Within PET-OMAD-S (machine-learned potential), tetragonal NaMgBi (space group P4/nmm, no. 129) is found to have a C44 of 10.85 GPa, a Poisson's ratio νH in the Hill approximation of 0.261, a longitudinal acoustic velocity (polycrystalline average) of 2.922 km s⁻¹, a speed of sound (shear waves, polycrystal) of 1.662 km s⁻¹ and a Debye characteristic temperature from elastic data of 179.9 K. rhombohedral MgSnN2 (space group R3m, no. 160) was studied in GGA-PBEsol, where its C44 equals 43.96 GPa, its Poisson's ratio νH in the Hill approximation equals 0.302, its longitudinal acoustic velocity (polycrystalline average) equals 6.241 km s⁻¹, its speed of sound (shear waves, polycrystal) equals 3.321 km s⁻¹ and its Debye characteristic temperature from elastic data equals 457.7 K. Within SevenNet-l3i5 (machine-learned potential), rhombohedral CdPbO3 (space group R32, no. 155) is found to have a C44 of 35.96 GPa, a Poisson's ratio νH in the Hill approximation of 0.354, a longitudinal acoustic velocity (polycrystalline average) of 4.401 km s⁻¹, a speed of sound (shear waves, polycrystal) of 2.091 km s⁻¹ and a Debye characteristic temperature from elastic data of 286.4 K. tetragonal InGaTe2 (space group P4/mmm, no. 123) was studied in MACE-MPA-0 (machine-learned potential), where its C44 equals 15.51 GPa, its Poisson's ratio νH in the Hill approximation equals 0.310, its longitudinal acoustic velocity (polycrystalline average) equals 3.287 km s⁻¹, its speed of sound (shear waves, polycrystal) equals 1.725 km s⁻¹ and its Debye characteristic temperature from elastic data equals 188.1 K. trigonal MnNbAs2 (space group P-3m1, no. 164) was studied in PET-OMat-S (machine-learned potential), where its C44 equals 133.1 GPa, its Poisson's ratio νH in the Hill approximation equals 0.216, its longitudinal acoustic velocity (polycrystalline average) equals 5.198 km s⁻¹, its speed of sound (shear waves, polycrystal) equals 3.128 km s⁻¹ and its Debye characteristic temperature from elastic data equals 400.7 K. Within MACE-MPA-0 (machine-learned potential), trigonal Ge7Si (space group P3m1, no. 156) is found to have a C44 of 39.76 GPa. Within SevenNet-0 (machine-learned potential), Sr2Mn2ZnSn3 (space group I4mm) is found to have a C44 of 14.53 GPa. Within SevenNet-0 (machine-learned potential), trigonal YHfZr3AlN2 (space group P3m1, no. 156) is found to have a C44 of 34.18 GPa. Within PET-OMat-S (machine-learned potential), RuNiSi4 (space group P4/mmm) is found to have a C44 of 57.48 GPa. Within PET-OMAD-S (machine-learned potential), tetragonal Ca2CdCuS4 (space group P4/mmm, no. 123) is found to have a C44 of 21.21 GPa, a Poisson's ratio νH in the Hill approximation of 0.293, a longitudinal acoustic velocity (polycrystalline average) of 5.356 km s⁻¹, a speed of sound (shear waves, polycrystal) of 2.896 km s⁻¹ and a Debye characteristic temperature from elastic data of 355.1 K. wurtzite GaAs (space group P63mc, no. 186) was studied in GFN1-xTB (tight binding), where its C44 equals 24.35 GPa. tetragonal WTeO6 (space group P4/mmm, no. 123) was studied in MACE-MPA-0 (machine-learned potential), where its C44 equals 65.54 GPa, its Poisson's ratio νH in the Hill approximation equals 0.228, its longitudinal acoustic velocity (polycrystalline average) equals 7.275 km s⁻¹, its speed of sound (shear waves, polycrystal) equals 4.319 km s⁻¹ and its Debye characteristic temperature from elastic data equals 588.0 K. layered LiCoO2 (space group R-3m) was studied in GGA-PBEsol, where its C44 equals 62.98 GPa. cubic Au3Zn (space group Pm-3m, no. 221) was studied in GGA-PBE, where its C44 equals 38.39 GPa, its Poisson's ratio νH in the Hill approximation equals 0.422, its longitudinal acoustic velocity (polycrystalline average) equals 3.211 km s⁻¹, its speed of sound (shear waves, polycrystal) equals 1.180 km s⁻¹ and its Debye characteristic temperature from elastic data equals 154.2 K. Within PET-OMAD-S+D3(BJ) (machine-learned potential), hexagonal Li3P (space group P6/mmm, no. 191) is found to have a C44 of 2.56 GPa and a Poisson's ratio νH in the Hill approximation of 0.285. Within PET-MAD-S 1.6 (machine-learned potential), tetragonal In2PAs (space group I-42d, no. 122) is found to have a C44 of 36.58 GPa, a Poisson's ratio νH in the Hill approximation of 0.306, a calculated Vickers hardness (empirical relation) of 4.061 GPa, a longitudinal acoustic velocity (polycrystalline average) of 4.319 km s⁻¹, a speed of sound (shear waves, polycrystal) of 2.284 km s⁻¹ and a Debye characteristic temperature from elastic data of 253.3 K. Within SevenNet-0 (machine-learned potential), tetragonal Ru2PtAgAl2 (space group P4mm, no. 99) (remark: doubtful: it relaxed to a cell whose proportions differ from the given one's by over 8%) is found to have a C44 of 63.77 GPa, a Poisson's ratio νH in the Hill approximation of 0.401, a longitudinal acoustic velocity (polycrystalline average) of 4.934 km s⁻¹, a speed of sound (shear waves, polycrystal) of 2.008 km s⁻¹ and a Debye characteristic temperature from elastic data of 276.2 K. PbSrHf2O6 (space group P4/mmm) (at 3 GPa) was studied in GGA-PBE, where its C44 equals 77.64 GPa. CaF2-type CoSi2 was studied in GGA-PBEsol, where its C44 equals 93.64 GPa. In experiments on it, the C44 is 84 GPa (single crystal, 298 K, ultrasonic). Ag (space group Fm-3m) was studied in optB88-vdW, where its C44 equals 41.83 GPa, its Poisson's ratio νH in the Hill approximation equals 0.372, its longitudinal acoustic velocity (polycrystalline average) equals 3.654 km s⁻¹, its speed of sound (shear waves, polycrystal) equals 1.651 km s⁻¹ and its Debye characteristic temperature from elastic data equals 212.7 K. Experiment gives it a C44 of 46.5 GPa (single crystal, 300 K), a Poisson's ratio of 0.367 (isotropic), a longitudinal speed of sound of 3700 m/s, or 3.7 km/s (298 K, approximate typical value), a transverse speed of sound of 1.59 km/s (293 K, isotropic solid) and a Debye temperature of 226 K. Within r²SCAN, hexagonal HgS (space group P63mc, no. 186) (initial space group P63mc, form 1) is found to have a C44 of 12.29 GPa, a Poisson's ratio νH in the Hill approximation of 0.384, a longitudinal acoustic velocity (polycrystalline average) of 3.231 km s⁻¹, a speed of sound (shear waves, polycrystal) of 1.403 km s⁻¹ and a Debye characteristic temperature from elastic data of 158.8 K. As measured, HgS (cinnabar, P3121) has a longitudinal speed of sound of 2.4 km/s and a transverse speed of sound of 1.27 km/s. As measured, HgS (phase not stated) has a Debye temperature of 152 K (calorimetric, extrapolated to 0 K). Rb2MgF4 (space group I4/mmm) (on the lattice of K2MgF4) was studied in PET-MAD-S 1.6 (machine-learned potential), where its C44 equals 11.18 GPa and its Poisson's ratio νH in the Hill approximation equals 0.347. tetragonal NaLaRu2O6 (space group P4/mmm, no. 123) was studied in MACE-MPA-0 (machine-learned potential), where its C44 equals 41.29 GPa, its Poisson's ratio νH in the Hill approximation equals 0.374, its longitudinal acoustic velocity (polycrystalline average) equals 6.206 km s⁻¹, its speed of sound (shear waves, polycrystal) equals 2.784 km s⁻¹ and its Debye characteristic temperature from elastic data equals 402.8 K. Within SevenNet-0+D3(BJ) (machine-learned potential), hexagonal Ga2SeS (space group P-6m2, no. 187) is found to have a C44 of 5.75 GPa and a Poisson's ratio νH in the Hill approximation of 0.288.